Simulation summary

UO2 (Pnma) by r2SCAN -> formation energy from the elements -3.54 eV atom⁻¹; vs measured: UO2 (CaF2 type, Fm-3m): formation enthalpy = -1084 kJ/mol, or -3.745 eV/atom (298 K)
MgV2O5 (Cmcm) by r2SCAN -> crystal density 3.40 g/cm³, ΔE vs. competing phases 32 meV per atom, E<sub>coh</sub> 5.89 eV atom⁻¹
Ge2SbTe2 (Cm) by HSE06 -> theoretical direct gap E<sub>g</sub>^dir 0.73 eV
Ba<sub>3</sub>BO<sub>3</sub>As (P6<sub>3</sub>/mmc, no. 194) by r2SCAN+rVV10 -> crystal density 4.99 g/cm³, ΔE vs. competing phases -43 meV per atom, E<sub>coh</sub> 5.65 eV atom⁻¹
Sc3Hf2Si3 (P63/mcm) by r2SCAN -> crystal density 6.23 g/cm³, ΔE vs. competing phases 54 meV per atom, E<sub>coh</sub> 5.61 eV atom⁻¹, density of states at the Fermi level 0.77 per eV per atom
BaNaP (P-62m, no. 189) by LAK -> formation energy from the elements -0.94 eV atom⁻¹
KSrCl3 (R3c) by HSE06 -> theoretical band gap E<sub>g</sub> 6.71 eV
Pd<sub>3</sub>Os<sub>3</sub>W<sub>2</sub> (P-6m2, no. 187), (0001) slab by r2SCAN -> surface energy per unit area 1.42 J/m²
NbIrAl (Cmcm) by r2SCAN -> theoretical band gap E<sub>g</sub> 0.00 eV
InTlO<sub>2</sub>Cl<sub>2</sub> (Pmm2, no. 25) by r2SCAN -> crystal density 5.53 g/cm³, ΔE vs. competing phases 37 meV per atom, E<sub>coh</sub> 3.37 eV atom⁻¹
H<sub>6</sub>O<sub>7</sub>NaI (R3, no. 146) by r2SCAN+rVV10 -> atomic volume 9.1 Å³ per atom
RbGd2F7 (C2/m) by PBE -> formation energy from the elements -3.82 eV atom⁻¹
Cr3ReB2 (Pmc21) by r2SCAN -> largest local moment 0.85 Bohr magnetons, magnetisation μ<sub>0M</sub> 0.00 T, Fermi-level spin polarization magnitude 0.0 %, E(lowest non-FM order) − E(FM) -2 meV per magnetic atom
ScThAs (I4/mmm, no. 139) by r2SCAN -> crystal density 8.10 g/cm³, ΔE vs. competing phases 68 meV per atom, E<sub>coh</sub> 5.29 eV atom⁻¹, density of states at the Fermi level 0.86 per eV per atom
MnCoF<sub>6</sub> (P-1, no. 2) by r2SCAN+U -> largest local moment 2.64 Bohr magnetons, magnetisation μ<sub>0M</sub> 0.00 T, E(lowest non-FM order) − E(FM) -3 meV per magnetic atom
ZnNa<sub>2</sub>H<sub>4</sub> (P2<sub>1</sub>/m, no. 11) by r2SCAN -> modulus of rigidity (G) 9 GPa, Young's modulus (Y) 23 GPa
Fe<sub>2</sub>Na<sub>3</sub>O<sub>3</sub>N (P2<sub>1</sub>, no. 4) by r2SCAN -> net magnetic moment μ 0.00 μ_B/atom
Ni<sub>9</sub>Hf<sub>6</sub>Sc<sub>4</sub> (P4/m, no. 83), no spin by r2SCAN -> crystal density 9.45 g/cm³, E<sub>coh</sub> 5.42 eV atom⁻¹, density of states at the Fermi level 0.743 per eV per atom
PdRhScSb (F-43m, no. 216) by r2SCAN -> formation energy from the elements -0.82 eV atom⁻¹
FeNaCsO<sub>3</sub> (Cmcm, no. 63) by r2SCAN+U -> formation energy from the elements -1.57 eV atom⁻¹
TaLaN<sub>3</sub> (Pbam, no. 55) by HSE06 -> theoretical band gap E<sub>g</sub> 0.81 eV
SnHgNa<sub>2</sub>S<sub>4</sub> (Pc, no. 7) by PBE -> theoretical direct gap E<sub>g</sub>^dir 1.61 eV
BaLiF<sub>3</sub> (P6<sub>3</sub>/mmc, no. 194) by HSE06 -> theoretical band gap E<sub>g</sub> 9.00 eV; vs measured: BaLiF3 (Pm-3m): optical gap = 10.08 eV (single crystal, VUV absorption edge)
Bi2CuO2I3 (P4/nmm) by r2SCAN+rVV10 -> crystal density 7.46 g/cm³, ΔE vs. competing phases 7 meV per atom, E<sub>coh</sub> 3.27 eV atom⁻¹
Hf<sub>2</sub>MnCl<sub>6</sub> (P-3m1, no. 164) by r2SCAN+U -> crystal density 5.18 g/cm³, ΔE vs. competing phases 78 meV per atom
Zr3Cu4Ge2 (P-62m) by PBE -> K<sub>0</sub> 134 GPa
Nd<sub>4</sub>As<sub>3</sub>H<sub>3</sub> (I-43d, no. 220) by r2SCAN+rVV10 (remark: 4f moments left out) -> net magnetic moment μ 0.00 μ_B/atom
MoNbF<sub>6</sub> (Fm-3m, no. 225) by r2SCAN+U -> crystal density 3.56 g/cm³, ΔE vs. competing phases 126 meV per atom
Ag2ZnSnS4 (I-42m) by r2SCAN+rVV10 -> atomic volume 22.6 Å³ per atom
MoF<sub>4</sub> (Fddd, no. 70) by r2SCAN+rVV10 -> crystal density 5.05 g/cm³, ΔE vs. competing phases 28 meV per atom, E<sub>coh</sub> 4.54 eV atom⁻¹; vs measured: MoF4 (phase not stated): cohesive energy = 4.4 eV per atom (heats of formation)
Be<sub>10</sub>W<sub>2</sub>C<sub>7</sub> (R-3m, no. 166) by r2SCAN+rVV10 -> net magnetic moment μ 0.00 μ_B/atom
LuOBr (Pnma) by HSE06 -> theoretical direct gap E<sub>g</sub>^dir 5.54 eV